compound, space group, case, observed, theory, remark, result
Pb2CaCs2Te4, #12, -, -, SOGGA11-X, -, calculated band gap Eg 2.72 eV
HgCd5S5Te, #156, pressure: 2 GPa, -, PBEsol, -, volume per atom 25.3 Å³/atom
HgZn5S4Se2, #156, -, -, HSE06, -, calculated band gap Eg 1.85 eV
LiAuZn2Ge, I4mm, -, -, HSE06, -, volume per atom 17.7 Å³/atom
Cd4S3Te, Cmmm, -, -, PET-MAD-S 1.6 (machine-learned potential), -, isotropic shear modulus μ (Hill approximation) 30.79 GPa; VRH Young's modulus 80.62 GPa; polycrystalline Poisson's ratio ν (Hill average) 0.309; longitudinal sound speed in the polycrystalline material 4.200 km/s; transverse sound velocity vt of the polycrystalline aggregate 2.207 km/s; elastic Debye temperature θD 261.8 K
IrU2C2, #139, -, volume = 15.12 Å³/atom (diffraction), PBEsol, -, volume per atom 14.5 Å³/atom
W3Se4, P63/m, -, -, PET-OMat-S (machine-learned potential), -, bulk elastic modulus 66 GPa
Rb2InBiI6, R3, -, -, MACE-MPA-0 (machine-learned potential), -, bulk elastic modulus 12 GPa
ZnGeO3 (zinc metagermanate), #155, -, -, r2SCAN, -, calculated smallest direct gap 2.587 eV
Zn3Ga2RuLu3, #189, -, -, PET-OMat-S (machine-learned potential), -, lowest ω_opt(Γ) (< 0 if imaginary) 73.50 cm-1
Ba2SrInO, P4/mmm, -, -, HSEsol, without LO-TO splitting, highest Γ-point phonon frequency 240 cm-1
WC-type molybdenum monocarbide, -, -, "MoC (NaCl type, Fm-3m): band gap = 0 eV (a metal, no gap)", GW (G0W0@PBEsol), -, calculated band gap Eg 0.00 eV
Hg2PdK2Cl8, #12, -, -, LDA, doubtful: it relaxed to a cell whose proportions differ from the given one's by over 8%, hole effective mass (harmonic mean over directions) 1.567 m_e
PdRh4Sc5, #123, -, -, MACE-MPA-0 (machine-learned potential), -, bulk elastic modulus 127 GPa
Al2CoGe2, #12, constrained to the CoAl2Si2 lattice, -, LDA, -, calculated band gap Eg 0.00 eV
Bi3Mg4K, #123, -, -, r²SCAN+D3(BJ), -, hole effective mass (harmonic mean over directions) 0.334 m_e
Ruddlesden–Popper Sr3V2O7, I4/mmm, at 4.5 GPa, -, r2SCAN, -, calculated band gap Eg 0.00 eV
Zn4Pd3CuBa2, #21, -, -, HSE12s, -, DOS within ~0.2 eV of EF 0.389 states/eV per atom
BiPbIn, #8, -, -, PET-OMAD-S (machine-learned potential), -, bulk elastic modulus 43 GPa
Sn2TiWSe8, #12, -, -, r2SCAN, -, heat of formation -0.56 eV/atom
V2Mn2Se3S3, #6, -, -, MACE-MPA-0 (machine-learned potential), -, volume per atom 18.2 Å³/atom
FeZn2Al3Ga3, P-62m, -, -, PBEsol, -, DOS within ~0.2 eV of EF 0.454 states/eV per atom
MnMg2As2O8, #2, -, -, PBEsol+DMFT, -, calculated band gap Eg 3.08 eV
Cu2K4AsSb, #38, -, -, PBEsol, -, electron band mass 0.36 m_e
In2Sc2P3F3, #5, -, -, PET-MAD-S 1.6 (machine-learned potential), -, volume per atom 20.4 Å³/atom
Br, Immm, -, -, LDA, -, calculated band gap Eg 0.00 eV
Co2CaGe2, #139, -, -, HSE06, -, DOS within ~0.2 eV of EF 0.222 states/eV per atom
Mn4SSe3, #38, -, -, PBEsol, not the ground state, volume per atom 23.5 Å³/atom
CrWSi4C6, #156, -, -, r2SCAN, -, volume per atom 11.0 Å³/atom
YbTlF3, #221, -, -, PBEsol, -, bulk elastic modulus 72 GPa
Ni2CrAlC, #123, -, -, PET-OMat-S (machine-learned potential), -, isotropic shear modulus μ (Hill approximation) 102.0 GPa; VRH Young's modulus 260.6 GPa; C11 357.8 GPa; C12 103.5 GPa; C13 93.41 GPa; C33 475.8 GPa
CuPt4Ni3, #123, "ε_[001] = +1%, uniaxial", -, r2SCAN, doubtful, "atomic orbital magnetic moment (most magnetic element) 0.044 μB; E(ε) − E(0) 0.638 meV/atom; σ (uniaxial, tension positive) 1.428 GPa"